InTe (indium monotelluride) (space group #194) by PET-OMat-S (machine-learned potential) → formation enthalpy -0.3 eV atom⁻¹; vs observed: InTe (I4/mcm): formation enthalpy = -0.369 eV/atom (298.15 K, direct synthesis in a calorimetric bomb)
TaNbN2 (space group #43) by DFT (PBEsol) → average DOS within approximately ±0.4 eV of the Fermi level 0.185 states/eV per atom, energy relative to the ordered Pmma structure -0.719 meV/atom
hexagonal close-packed germanium by DFT (PBE) → V/N 20 Å³ per atom; vs observed: Ge (Fd-3m): volume = 22.63 Å³/atom (diffraction)
TaPV2O10 (space group Pm) by DFT (PBE) → calculated direct gap Eg,dir 1.220 eV
MgPb3O4 (space group #107), under biaxial strain of +2.25% in the (001) plane, other dimensions fixed by HSEsol → calculated VBM–CBM gap 3.1 eV
AuIn2Bi2 (space group #107) by DFT-LDA → V/N 25 Å³ per atom
Sr2HfTiO6 (space group #123) by DFT (PBEsol) → electron effective mass m* 0.61 m0
LaCo2GeSi (space group #107) by DFT (PBE) → frequency of the lowest Γ-point optical mode (negative values denote imaginary frequencies) 137.5 cm^-1
Re3CuZn4 (space group Im-3m) by DFT (PBE) → formation enthalpy 0.5 eV atom⁻¹
ZrRuN2 (space group #166), under biaxial strain of +2% in the (0001) plane, other dimensions fixed by DFT (PBE) → calculated direct gap Eg,dir 0.724 eV
TaVWN3 (space group #38), +2.4% axial strain along [001] at fixed cross-section by DFT-LDA → average DOS within approximately ±0.2 eV of the Fermi level 0.432 states/eV per atom
MnSe2O6 (space group #14) by DFT (r2SCAN) → d_min(Se–first shell) 1.718 Å, first-shell Se bond distance (max.) 1.738 Å
zincblende gallium nitride (space group #216), uniaxial [111] strain of +1% by MACE-MPA-0 (machine-learned potential) → frequency of the lowest Γ-point optical mode (negative values denote imaginary frequencies) 488.0 cm^-1
antiperovskite Fe3GaN (space group #221), FM state by DFT (r2SCAN) → spin polarization near the Fermi level -57.44 %, highest spin moment of any atom 2.191 μ_B
HfZrAs2Br2, 2D sheet by RPBE → electron work function 4.8 eV
ZnIn2Se4 (zinc indium selenide) (space group #42) by HSE06@PBE → calculated VBM–CBM gap 1.7 eV; vs observed: ZnIn2Se4 (defect chalcopyrite, I-4): band gap = 1.82 eV (photoelectric)
In2GaAlS6 (space group Cm), +1% biaxial strain in the (010) plane by PET-MAD-S 1.6 (machine-learned potential) → V/N 23 Å³ per atom
ZrTiSn2S8 (space group #10) by DFT (r2SCAN) → calculated VBM–CBM gap 0.0 eV
NaBe2Ge2 (space group #129) by DFT (r2SCAN) → calculated VBM–CBM gap 0.0 eV
MoWS4, 2D sheet by HSEsol → electron affinity 4.0 eV
B27 titanium monosilicide, uniaxial [100] strain of -3% by DFT (PBE) → average DOS within approximately ±0.2 eV of the Fermi level 0.282 states/eV per atom, E_strain 7.201 meV/atom, axial stress under uniaxial loading (tensile positive) -5.255 GPa
Cd2STe (space group #156), under biaxial strain of +4.5% in the (0001) plane, other dimensions fixed by Stillinger-Weber (force field) (remark: without LO-TO splitting) → highest-frequency Γ mode without LO–TO splitting 319 cm^-1
Sn2Ge3Te5 (space group #8), +2.4% isotropic strain within the (001) plane by DFT (PBE) → V/N 31 Å³ per atom
SiO2 (silica) (space group #182) by revPBE → calculated VBM–CBM gap 6.4 eV; vs observed: SiO2 (phase not stated): band gap = 9.0 eV (300 K)